First-principles data

- PdCoO<sub>2</sub> delafossite, +1.2% shear deformation between [1-100] and [0001]: DFT-LDA DOS near E<sub>F</sub> (about ±0.2 eV) 0.211 states/eV per atom, ⟨v<sub>F</sub>⟩ 4.187 10⁵ m/s
- CaNi<sub>2</sub>Pd<sub>2</sub>In<sub>6</sub> [Amm2, #38]: PET-OMat-S (machine-learned potential) (remark: without LO-TO splitting) highest optical phonon frequency at Γ 183 cm-1
- Ti<sub>3</sub>Rh<sub>6</sub>In<sub>2</sub>Sn [Immm, #71]: r2SCAN+SOC DOS near E<sub>F</sub> (about ±0.4 eV) 0.411 states/eV per atom
- Cd2HgZnS4 [Pm], -3% biaxial strain in the (001) plane: SevenNet-l3i5+D3(BJ) (machine-learned potential) V/N 23.3 Å³/atom
- CaGd<sub>2</sub>Zn<sub>6</sub> [P6/mmm, #191]: MACE-MPA-0 (machine-learned potential) Voigt–Reuss–Hill shear modulus 29.83 GPa, Young's modulus (Voigt–Reuss–Hill average) 74.99 GPa, C11 103.7 GPa, C12 35.71 GPa, C13 30.53 GPa, C33 71.09 GPa
- Nb2AsP [Cm], -1.5% uniaxial strain along [001]: r2SCAN meta-GGA DOS near E<sub>F</sub> (about ±0.4 eV) 0.244 states/eV per atom, total energy per atom referenced to zero strain 2.826 meV/atom, σ (uniaxial, tension positive) -3.571 GPa
- CdTiO<sub>3</sub> [Pnma, #62], -0.8% uniaxial deformation along [001]: PET-OMAD-S (machine-learned potential) V/N 10.9 Å³/atom; vs measured: unstrained CdTiO3 (Pna21): volume 11.03 Å³/atom (diffraction)
- L12 LuGa<sub>3</sub>: r2SCAN meta-GGA V/N 18.0 Å³/atom; vs measured: volume 18.11 Å³/atom (diffraction)
- wurtz-stannite MgCu<sub>2</sub>SiSe<sub>4</sub>, (010) plane strained biaxially by +4.5%, remaining dimensions unchanged: r2SCAN meta-GGA mean nearest-neighbor separation 2.411 Å, minimum first-shell distance around Si 2.322 Å, longest center-to-vertex distance in the Si coordination polyhedron 2.357 Å
- L10 AuCu, -1.5% isotropic strain within the (100) plane: r2SCAN meta-GGA lattice parameter c 3.504 Å, volumetric mass density 14.97 g/cc, mean nearest-neighbor separation 2.682 Å, minimum first-shell distance around Au 2.682 Å, longest center-to-vertex distance in the Au coordination polyhedron 2.929 Å, perpendicular strain ε<sub>⊥</sub> along the (100) normal 2.475 %; vs measured: unstrained AuCu (tetra-auricupride, P4/mmm): density 15.03 g/cm³; unstrained AuCu (P4/mmm): a = 2.8, c = 3.67 Å (X-ray diffraction)
- Cs<sub>2</sub>PtI<sub>6</sub> [Fm-3m, #225], (111) plane strained biaxially by +1.5%, remaining dimensions unchanged: r2SCAN meta-GGA mean nearest-neighbor separation 3.015 Å, minimum first-shell distance around Pt 2.702 Å, longest center-to-vertex distance in the Pt coordination polyhedron 2.702 Å
- RbCuGaF<sub>6</sub> [P312, #149]: r2SCAN meta-GGA spin polarisation near the Fermi level -100 %, maximum local spin moment 0.778 Bohr magnetons
- PtSi4 [Ccce]: SevenNet-l3i5 (machine-learned potential) (remark: without LO-TO splitting) highest optical phonon frequency at Γ 349 cm-1
- MnCo<sub>2</sub>Ge [Fm-3m, #225], -1.6% isotropic strain within the (001) plane: HSE06 hybrid DFT theoretical band gap 0.00 eV; vs measured: unstrained MnCo2Ge (L21 Heusler, Fm-3m): band gap 0 eV (metallic, no gap)
- AlB<sub>5</sub>N<sub>3</sub>P<sub>3</sub> [Amm2, #38]: rev-vdW-DF2 ΔE<sub>f</sub> -0.21 eV atom⁻¹
- Ti<sub>4</sub>NbCN<sub>4</sub> [R3m, #160]: MACE-MPA-0 (machine-learned potential) ΔE<sub>f</sub> -1.47 eV atom⁻¹
- Tl<sub>2</sub>CuAuI<sub>6</sub> [I4/mmm, #139]: TASK electron effective mass 0.30 m₀
- C<sub>4</sub>H<sub>6</sub>I<sub>2</sub>N<sub>2</sub>Zn [Cmcm, #63], under 2 GPa: RS-DDH theoretical band gap 6.22 eV
- HgZn<sub>4</sub>S<sub>2</sub>Te<sub>3</sub> [R3m, #160], -1% isotropic strain within the (0001) plane: DFT (PBEsol) theoretical band gap 0.00 eV
- Zn<sub>2</sub>Ge<sub>2</sub>PAs<sub>3</sub> [P1, #1], C2-ordered: PET-OMat-S (machine-learned potential) V/N 22.7 Å³/atom
- Hf<sub>5</sub>Ti<sub>3</sub>Mo<sub>6</sub> [Pm, #6]: HSE12s theoretical band gap 0.00 eV
- CoNiMn2 [P-6m2], on the lattice of CoNiPt2: HSE06 hybrid DFT theoretical band gap 0.00 eV
- Sn<sub>5</sub>STe<sub>4</sub> [R-3m, #166], +2% isotropic strain within the (10-10) plane: r2SCAN meta-GGA perpendicular strain ε<sub>⊥</sub> along the (10-10) normal -1.714 %
- Ag<sub>2</sub>FeSe<sub>2</sub>O<sub>6</sub> [R-3m, #166]: DFT (PBEsol) (remark: not the ground state) ΔE<sub>f</sub> -0.58 eV atom⁻¹